With PET-MAD-S 1.6 (machine-learned potential), we obtain for rhombohedral LaAlO3 (#167) a κl,avg (300 K) of 10.44 W m-1 K-1, a basal-plane (⊥ c) lattice thermal conductivity at T = 300 K of 10.21 W m-1 K-1, a κph ∥ c at 300 K of 10.91 W m-1 K-1 and a directionally averaged lattice thermal conductivity at 300 K without isotope scattering of 10.45 W m-1 K-1. Measurements on LaAlO3 (R-3c) find a thermal conductivity of 9 W/(m K) (295 K) and a thermal conductivity of 0.32 W/(cm K) (single crystal, substrate at superconducting YBCO bolometer operating temperature).

Calculations on Ni8Sn (#139) with DFT (r2SCAN) yield a net magnetic moment μ of 0.46 μ_B/atom.

With DFT (r2SCAN), we obtain for HfMn2Pt9 (#164) a cell volume per atom of 15.4 Å³ per atom.

Calculations on NaAg4Br5 (#139) with vdW-DF-C09 yield a calculated E_gap of 0.94 eV.

With DFT (LDA), we obtain for Pb2CdS3 (#164) (remark: without LO-TO splitting) a maximum zone-center phonon frequency (no LO-TO splitting) of 248 cm⁻¹.

Calculations on NaTl2AlF6 (Fm-3m) with DFT (r2SCAN) (remark: without LO-TO splitting) yield a maximum zone-center phonon frequency (no LO-TO splitting) of 553 cm⁻¹.

Calculations on Rb2PdSSe (#44) with DFT (r2SCAN) yield a cell length a of 3.725 Å, a unit-cell parameter b of 10.01 Å, a unit-cell parameter c of 7.521 Å, a mass per unit volume of 4.599 g/cm3 and an average distance from each atom to its closest neighbor of 2.817 Å.

Calculations on In3AlN2Sb2 (#6) with hybrid DFT (HSE06) yield a density of electronic states g(E) within roughly 0.4 eV on either side of the Fermi level of 0.205 states/eV per atom.

Calculations on MgS (#136) ((110)-plane biaxial strain: +2%) with DFT (r2SCAN) yield a calculated E_gap of 3.89 eV.

Calculations on K3ScCl6 (R-3) with PET-OMat-S (machine-learned potential) yield a cell volume per atom of 31.7 Å³ per atom.

With PBE0, we obtain for HfSn3O8 (Pmmm) a calculated smallest direct gap of 4.153 eV.

With MACE-MPA-0 (machine-learned potential), we obtain for BeZnS2 (P3m1) (-3% uniaxial strain along [1-100]) a cell volume per atom of 17.1 Å³ per atom.

With DFT (LDA), we obtain for KBiF4 (#123) a formation energy per atom of -2.90 eV atom⁻¹.

Calculations on Ca2LaN2 (#166) with r²SCAN+rVV10 yield a density of electronic states g(E) within roughly 0.2 eV on either side of the Fermi level of 0.160 states/eV per atom.

With BEEF-vdW, we obtain for SrZn2As2 (#139) a cell volume per atom of 22.7 Å³ per atom.

Calculations on PtSi4C4Sn (P3m1) (+1% biaxial strain in the (11-20) plane) with HSE12s+SOC yield a density of electronic states g(E) within roughly 0.2 eV on either side of the Fermi level of 0.135 states/eV per atom, an E_strain of 3.179 meV per atom and an average in-plane stress (tensile positive) of 4.044 GPa.

With DFT (LDA), we obtain for HfNbRuZn (#139) a density of electronic states g(E) within roughly 0.2 eV on either side of the Fermi level of 0.718 states/eV per atom.

Calculations on AgGaSe2 (#115) with DFT (r2SCAN) yield a formation energy per atom of -0.51 eV atom⁻¹. In the lab, AgGaSe2 (I-42d) shows a formation enthalpy of -239.4 kJ/mol (298 K, EMF).

Calculations on InGaSSe (P63mc) with r²SCAN+D3(BJ)-ATM yield a calculated E_gap of 1.12 eV.

With DFT (r2SCAN), we obtain for TiNbCN (#166) a density of electronic states g(E) within roughly 0.2 eV on either side of the Fermi level of 0.337 states/eV per atom.

With r²SCAN+SOC, we obtain for Zr2TiMo3N6 (#149) a cell volume per atom of 10.7 Å³ per atom.

With optB88-vdW, we obtain for TaSe2 (#166) a cell volume per atom of 23.3 Å³ per atom. When TaSe2 (P63/mmc) is measured, the volume is 21.67 Å³/atom (diffraction).

With DD-RSH-CAM, we obtain for BaZnO2 (Cmcm) a calculated smallest direct gap of 5.081 eV.

With DFT (r2SCAN), we obtain for Ta3CN2 (Cm) a mass per unit volume of 14.69 g/cm3, an average distance from each atom to its closest neighbor of 2.227 Å, a cell length a of 7.711 Å, a unit-cell parameter b of 2.973 Å, a unit-cell parameter c of 5.890 Å and a lattice angle β of the conventional cell of 102.7 deg.